Compound	Symmetry	Case	Theory	Remark	Result	measured
rocksalt RbF	-	-	DFT (PBEsol)	-	Poisson's ratio (Hill average) 0.286; longitudinal speed of sound in a polycrystal 3.504 km/s; transverse speed of sound in a polycrystal 1.917 km/s; elastic Debye temperature 227.0 K	Poisson's ratio = 0.276 (298.15 K), longitudinal speed of sound = 3.416 km/s (rock salt, 295 K, Hill average of single-crystal constants, ultrasonic pulse), transverse speed of sound = 1.82 km/s (rock salt, polycrystal), Debye temperature = 216 K (NaCl structure, 298 K, from Debye-Waller factors, X-ray/neutron diffraction or Mossbauer)
wurtzite MgSe	-	-	DFT (PBEsol)	-	density 3.278 g/cm³; mean distance to the nearest neighbour 2.569 Å; lattice constant a 4.221 Å; lattice constant c 6.783 Å; mean distance from the Se site to its 4 nearest neighbours 2.571 Å	a = 4.145, c = 6.723 Å (hexagonal); MgSe (phase not stated): density = 4.21 g/cm³
fluorite CdF2	-	at 6 GPa	r2SCAN meta-GGA	-	hole mass (harmonic mean over directions) 2.895 m_e	-
Al3Ag	I4/mmm	-	DFT (PBEsol)	without LO-TO splitting	top optical phonon 290 cm-1	-
Ag3Ca	Pm-3m	-	DFT (PBE)	-	energy of formation -0.2 eV/atom	-
cubic AlAs	-	+2.25% uniaxial deformation along [111]	PBEsol on HSE06 bands+SOC	-	electron mobility at 300 K (mean over directions) 404.6 cm²/(V s); electron mobility at 300 K (along the stress) 475.8 cm²/(V s); electron mobility at 300 K (across the stress, on average) 369.0 cm²/(V s); hole mobility at 300 K (mean over directions) 297.8 cm²/(V s); hole mobility at 300 K (along the stress) 95.49 cm²/(V s); hole mobility at 300 K (across the stress, on average) 399.0 cm²/(V s)	unstrained AlAs (zincblende, F-43m): electron mobility = 294 cm²/(V s) (300 K, drift mobility), hole mobility = 0.02 m²/(V s) (298 K)
MgZnSe2	R3m	-	DFT (PBE)	-	hole mass (harmonic mean over directions) 0.323 m_e	-
δ′-Ti2N	I41/amd	-	DFT (PBEsol)	-	lowest optical phonon at the zone centre (negative if imaginary) 220.8 cm⁻¹; resistivity from phonons at 300 K (in the basal plane) 28.97 μΩ cm; resistivity from phonons at 300 K (along c) 38.05 μΩ cm; electron-phonon coupling constant λ 0.266; electrons' mean free path at 300 K 6.545 nm	-